We ran OFR2 on ZrVGa (#129) and found that its average DOS within approximately ±0.2 eV of the Fermi level is 0.894 states/eV per atom.

When SrSn (#63) is calculated with DFT-r2SCAN, the ρ(300 K) is 45.0 μΩ cm.

When TiVS2Te2 (#187) (cell parameters taken from TiMoS2Te2) is calculated with DFT (LDA), the net magnetic moment μ is 0.12 μB/atom.

When Hf3TaN4 (#123) (cell parameters taken from Hf3ZrN4) is calculated with WC, the average DOS within approximately ±0.2 eV of the Fermi level is 0.311 states/eV per atom.

Experimentally, unstrained ZnO (P63mc) has a volume of 11.90 Å³/atom (293 K, diffraction). We ran DFT-r2SCAN on wurtzite ZnO (P63mc) (+2% uniaxial strain along [11-20]) and found that its mean atomic volume is 11.9 Å³ per atom.

Experimentally, Te (P3121) has a highest zone-centre phonon of 142 cm⁻¹ (Raman). When Te (#152) is calculated with PET-OMAD-S (machine-learned potential) (remark: without LO-TO splitting), the highest phonon wavenumber at q = 0 (without LO–TO splitting) is 132 cm^-1.

When AtCl3 (#36) (applied [100]–[001] shear of +1.8%) is calculated with HSE06+D3 (remark: doubtful: it relaxed to a cell whose proportions differ from the given one's by over 8%; without LO-TO splitting), the highest phonon wavenumber at q = 0 (without LO–TO splitting) is 334 cm^-1.

When Sc3ZrCu2 (#123) (biaxially strained by -2.4% in the (001) plane) is calculated with DFT-r2SCAN, the lattice parameter a is 3.148 angstrom, the length of lattice vector c is 11.34 angstrom, the density is 5.219 g cm⁻³, the ⟨dNN⟩ is 2.839 angstrom, the shortest Cu nearest-neighbour distance is 2.773 angstrom and the maximum distance from Cu to its first-shell neighbors is 2.784 angstrom.

We ran PET-OMAD-S (machine-learned potential) on CaSr4 (R-3m) and found that its G_Hill is 8.74 GPa, its isotropic Young's modulus in the Voigt–Reuss–Hill (VRH) scheme is 21.46 GPa, its C11 is 29.91 GPa, its C12 is 6.59 GPa, its C13 is 2.87 GPa and its C33 is 33.86 GPa.

We ran PBEsol+D3 on CsHgBrCl2 (P21/m) and found that its electron band mass is 0.67 m0.

When stannite Cu2CdSiTe4 (#121) (-2% uniaxial deformation along [100]) is calculated with PET-MAD-S 1.6 (machine-learned potential), the lowest q = 0 optical phonon frequency ν_opt (minus sign if imaginary) is 45.45 cm^-1.

When Mo4Si2CN (#164) is calculated with DFT-r2SCAN, the density is 7.690 g cm⁻³, the ⟨dNN⟩ is 2.250 angstrom, the lattice parameter a is 3.040 angstrom, the length of lattice vector c is 12.57 angstrom and the mean Mo-site bond distance (CN = 3) is 2.138 angstrom.

When KNa2CaH5 (#71) is calculated with r2SCAN+D4, the lowest q = 0 optical phonon frequency ν_opt (minus sign if imaginary) is -109.4 cm^-1, the one-third of the trace of the high-frequency dielectric tensor is 2.822 and the orientationally averaged refractive index in the long-wavelength limit is 1.680.

We ran DFT (LDA) on RbSrH2F (P4/mmm) and found that its elastic-constant Debye temperature TD is 286.6 K.

We ran r2SCAN+D3(BJ)-ATM on Y6C3Se2S (C2/m) (+0.5% biaxial strain in the (001) plane) and found that its mean atomic volume is 19.8 Å³ per atom.

We ran DFT-r2SCAN on Cd2Hg2ZnSe5 (#8) (biaxially strained by +0.75% in the (001) plane) and found that its lattice parameter a is 14.29 angstrom, its cell length b is 4.304 angstrom, its length of lattice vector c is 10.48 angstrom, its density is 6.462 g cm⁻³, its ⟨dNN⟩ is 2.584 angstrom and its shortest Cd nearest-neighbour distance is 2.649 angstrom.

In the lab, GaS (β) shows a band gap of 2.5 eV (indirect). We ran PBEsol+D3(BJ) on GaS (#58) and found that its calculated band-gap energy is 2.07 eV.

We ran DFT-HSE06 on TiNbCuAl5 (P4/mmm) (remark: doubtful: it includes the strain energy of another functional's geometry) and found that its ΔEf is -0.29 eV per atom.

We ran TM on CoNi2Ga (#123) and found that its average DOS within approximately ±0.2 eV of the Fermi level is 0.754 states/eV per atom, its mean Fermi velocity ⟨vF⟩ is 2.318 10⁵ m/s, its spin polarization P close to the Fermi level is -71.42 % and its largest local spin magnetic moment μ_spin is 1.568 μB.

When Bi4O7 (#2) is calculated with DFT-r2SCAN, the total (electronic + ionic) dielectric constant is 34.9.

When CsRbNa2ZrTiO6 (#38) is calculated with r2SCAN+D3(BJ), the one-third of the trace of the high-frequency dielectric tensor is 3.191 and the orientationally averaged refractive index in the long-wavelength limit is 1.786.

We ran HISS on NbIrTiAl (F-43m) (remark: not the ground state) and found that its C44 is 130.0 GPa, its largest local spin magnetic moment μ_spin is 1.853 μB, its Hill-averaged Poisson ratio is 0.266, its speed of sound (longitudinal, polycrystalline) is 6.093 km/s, its vt (polycrystal) is 3.442 km/s and its elastic-constant Debye temperature TD is 457.5 K.

We ran DD-PBE0 on CsKRb2Li4Te4 (#107) (biaxially strained by -1.5% in the (001) plane) and found that its calculated minimum direct band gap is 3.713 eV.

When Sr2Mn4PbGe3 (#38) is calculated with DFT (LDA), the calculated band-gap energy is 0.00 eV.